Computed values

tetragonal Os2FeO6 (space group P42/mnm) was studied in r2SCAN+U, where its maximum atomic magnetic moment μ_max equals 3.88 Bohr magnetons, its saturation magnetisation μ_0M_s equals 0.00 T, its absolute value of the spin polarization at E_F equals 0.0 % and its E(lowest non-FM order) − E(FM) equals -65 meV per magnetic atom. tetragonal Rh3Nb5 (space group P-4m2) was studied in PBE, where its formation energy per atom equals -0.3 eV per atom. Within PBE, hexagonal IrU5Sb3 (space group P63/mcm) is found to have a formation energy per atom of -0.2 eV per atom. tetragonal Rh4EuAs3 (space group P4/mmm) was studied in r2SCAN, where its calculated density equals 9.31 g cm⁻³, its energy relative to the most stable decomposition products equals 6 meV atom⁻¹, its cohesive energy equals 4.84 eV per atom and its density of states at the Fermi level equals 0.44 per eV per atom. Within r2SCAN, Reuss's bound at 300 K, cubic AlLiK2F6 is found to have a r2SCAN Reuss-averaged bulk modulus at 300 K of 49 GPa. Within r2SCAN+U, rutile-type chromium dioxide (metal: Li, role: cathode) is found to have an average discharge voltage to a 1.5 V cutoff vs. Li metal of 3.41 V, a Li storage capacity down to 1.5 V of 319 mAh/g and a ΔV/V (Li half-cell, discharged to 1.5 V) of 23 %. Within r2SCAN+rVV10, orthorhombic BeNa2Si3 (space group Pmma) is found to have a formation energy per atom of 0.0 eV per atom. KYGeS4 (space group P21/m) was studied in r2SCAN+rVV10, where its magnetization M equals 0.0 μ_B/atom. tetragonal ThLiNSe (space group P4/nmm) was studied in an optimally tuned hybrid (PBE-based, with a spin-orbit correction), where its calculated difference between the minimum direct gap and the fundamental gap with the optimally tuned hybrid functional equals 0.00 eV. monoclinic TaCr2O6 (space group P21) was studied in HSE06+D3, where its formation energy per atom equals -2.4 eV per atom. monoclinic Be2Ba3Si2O9 (space group C2) was studied in PBEsol, where its isochoric thermal pressure coefficient γ_V at 300 K calculated with PBEsol equals 2.71 MPa/K. Within r2SCAN, tetragonal Pt4CsSi4 (space group I4/m) is found to have a calculated density of 9.86 g cm⁻³, a cohesive energy of 5.26 eV per atom and a density of states at the Fermi level of 0.231 per eV per atom. YbBi2 (space group Cmcm) was studied in r2SCAN, where its magnetization M equals 0.0 μ_B/atom. Within r2SCAN+rVV10, RbBeVS4 (space group I-4) is found to have a magnetization M of 0.0 μ_B/atom. monoclinic FeKSb2O5 (space group C2) was studied in r2SCAN+U, where its formation energy per atom equals -1.6 eV per atom. Within HSE06, monoclinic ThPTe (space group P21/c) is found to have a calculated bandgap of 0.4 eV. Within r2SCAN, cubic germanium monohydride (space group I213) is found to have an average volume per atom of 17 Å3/atom. Within HSE06, tetragonal potassium fluorozirconate (space group I4/mmm) is found to have a calculated E_g (direct) of 8.63 eV, a calculated density of 2.18 g cm⁻³ and an energy relative to the most stable decomposition products of 34 meV atom⁻¹. In experiments on K2ZrF6 (monoclinic, C2/c), the density is 3.48 g/cm³ (293 K). hexagonal Ba2RaCl6 (space group P-62m) was studied in r2SCAN0, where its average volume per atom equals 30 Å3/atom. SmSF (space group P4/nmm) was studied in HSE06 (remark: 4f levels left out), where its calculated bandgap equals 2.1 eV. When SmSF (P4/nmm) is measured, the band gap is 2.53 eV (optical absorption edge). Within r2SCAN+rVV10, orthorhombic antimony(III) oxide (space group Pccn) (no spin) is found to have a formation energy per atom of -1.4 eV per atom. Experiment gives Sb2O3 (valentinite, Pccn) a formation enthalpy of -708.6 kJ/mol (298.15 K). Within r2SCAN, tetragonal Pt3CrMg2 (space group P4/mmm) is found to have a bulk modulus B_0 of 152 GPa. Within r2SCAN, hexagonal Pt3LaB2 (space group P6/mmm) is found to have a magnetization M of 0.0 μ_B/atom. Pb2HfO4 (space group I4/mmm) was studied in HSE06, where its average volume per atom equals 16 Å3/atom. Cu2MgSe2 (space group P-3m1) was studied in r2SCANh, where its magnetization M equals 0.0 μ_B/atom. Within r2SCAN, tetragonal Mo2HfTe2O12 (space group P-421c) is found to have an average volume per atom of 14 Å3/atom. orthorhombic EuRbCl3 (space group Pnma) was studied in r2SCAN, where its formation energy per atom equals -2.5 eV per atom. tetragonal uranium(IV) silicate (space group I41/amd) was studied in HSE06, where its calculated bandgap equals 3.1 eV. cubic antiperovskite Ca3SbN was studied in r2SCAN, where its calculated density equals 3.73 g cm⁻³, its energy relative to the most stable decomposition products equals -130 meV atom⁻¹ and its cohesive energy equals 4.02 eV per atom. Within r2SCAN, ZrCr4As2 (space group P42/mnm) is found to have a formation energy per atom of -0.3 eV per atom. Within r2SCAN, CeCo4B (space group P6/mmm) (no spin) is found to have an average volume per atom of 12 Å3/atom. Experiment gives CeCo4B (P6/mmm) a volume of 12.53 Å³/atom (diffraction). tetragonal ZnKSb2 (space group P4/nmm) was studied in r2SCAN+rVV10, where its magnetization M equals 0.0 μ_B/atom.